DFT results

[LDA] silver bismuth oxide (AgBiO₂) in R3̄m: density = 8.202 g/cm3, mean distance to the closest neighbouring atom = 2.096 angstrom, a-axis length = 3.616 angstrom, unit-cell parameter c = 18.71 angstrom, smallest separation between any bismuth atom and another atom = 2.365 angstrom
[rev-vdW-DF2] strontium bismuth selenide (Sr₂Bi₂Se₅) in P3̄m1: atomic volume = 29.7 Å^3/atom
[PBEsol] SnO, sheet, +2% biaxial strain in its plane: ionization energy = 5.38 eV
[LAK] zirconium tungsten niobium carbide (ZrW₂NbC₄) in Pmm2, pressurized to 5 GPa: average DOS within approximately ±0.2 eV of the Fermi level = 0.510 states/eV per atom
[PBEsol] Zn6S2Se3Te in Cm, -2.4% uniaxial strain along [010]: conduction-band effective mass = 0.11 m_0
[HSEsol] Al2 S2 Se2 Zn1 in Cmm2: calculated minimum direct band gap = 3.122 eV
[r²SCAN] ordered In₀.₇₅Ga₀.₂₅Sb₀.₅As₀.₅ in Pmm2: calculated Eg = 0.00 eV
[MACE-MPA-0 (machine-learned potential)] ordered Ga₀.₅Al₀.₅N in Pmn2₁, -1.5% isotropic strain within the (100) plane: atomic volume = 11.0 Å^3/atom
[HSE06@PBE] ordered Ge₀.₂₅Si₀.₇₅O₂ in Cmmm, +0.5% isotropic strain within the (001) plane: calculated minimum direct band gap = 5.862 eV
[r²SCAN] ordered Sn₀.₄Si₀.₆ in Cm: atomic volume = 25.4 Å^3/atom
[PBEsol] lead zirconium oxide (PbZrO₃) in Amm2, +1.5% isotropic strain within the (100) plane: atomic volume = 14.7 Å^3/atom; vs lab value: unstrained PbZrO3 (Amm2): volume = 14.36 Å³/atom (diffraction)
[rev-vdW-DF2] ordered Sn₀.₅Ge₀.₅Se₀.₂₅S₀.₅Te₀.₂₅ in Pm, uniaxial [001] strain of -0.8%: distance from tellurium to the furthest atom in its first coordination sphere = 2.919 angstrom, average strain perpendicular to the loading direction = 0.196 %
[LDA] scandium molybdenum aluminum carbide (Sc₂Mo₄Al₃C₃) in Cmcm, -0.8% isotropic strain within the (001) plane: average DOS within approximately ±0.4 eV of the Fermi level = 0.558 states/eV per atom
[PBE] barium hafnium lead oxide (Ba₂HfPbO₆) in P4/mmm: conduction-band effective mass = 0.19 m_0
[rSCAN] stannite Cu₂HgSnSe₄ in I4̄2m: ΔEf = -0.33 eV per atom
[PET-OMat-S (machine-learned potential)] Cu1 I1 N1 Zn1 in R3m: atomic volume = 17.2 Å^3/atom
[vdW-DF2] ordered CdSe₀.₅Te₀.₅ in R3m, (0001)-plane biaxial strain: +3%, cell clamped out of plane: lowest zone-centre optic mode frequency (negative when imaginary) = 32.28 1/cm
[PBE] Cd3 Cs2 N2 Se1 in P6/mmm: atomic volume = 37.5 Å^3/atom
[PBEsol] indium aluminum arsenide (InAl₂As₃) in P3m1: atomic volume = 24.6 Å^3/atom
[PBE] C in Fd3̄m: ν (Hill average) = 0.073, empirically estimated Vickers hardness = 78.41 GPa, longitudinal sound speed in the polycrystalline material = 17.94 km s⁻¹, transverse elastic wave velocity in the polycrystal = 12.18 km s⁻¹, elastic Debye temperature θD = 2214 K; vs lab value: Poisson's ratio = 0.07 (diamond, 298 K), Vickers hardness = 7000 kgf/mm², or 68.65 GPa (diamond), longitudinal speed of sound = 18500 m/s, or 18.5 km/s (diamond), transverse speed of sound = 12.8 km/s (diamond), Debye temperature = 2200 K (diamond, single crystal, calorimetric)
[PBEsol] Cu1 Ga1 S1 Te1 in R3m (remark: without LO-TO splitting): ω_max(Γ) = 377 1/cm
[PBE] O6 Te1 W1 in R3̄: atomic volume = 12.7 Å^3/atom
[PET-MAD-S 1.6+D3(BJ) (machine-learned potential)] ordered GaTe₀.₅Se₀.₅ in P6̄m2, pressurized to 2 GPa: lowest zone-centre optic mode frequency (negative when imaginary) = 26.58 1/cm
[r²SCAN] Br2 K1 P1 Sn1 in P6̄m2 (remark: without LO-TO splitting): ω_max(Γ) = 352 1/cm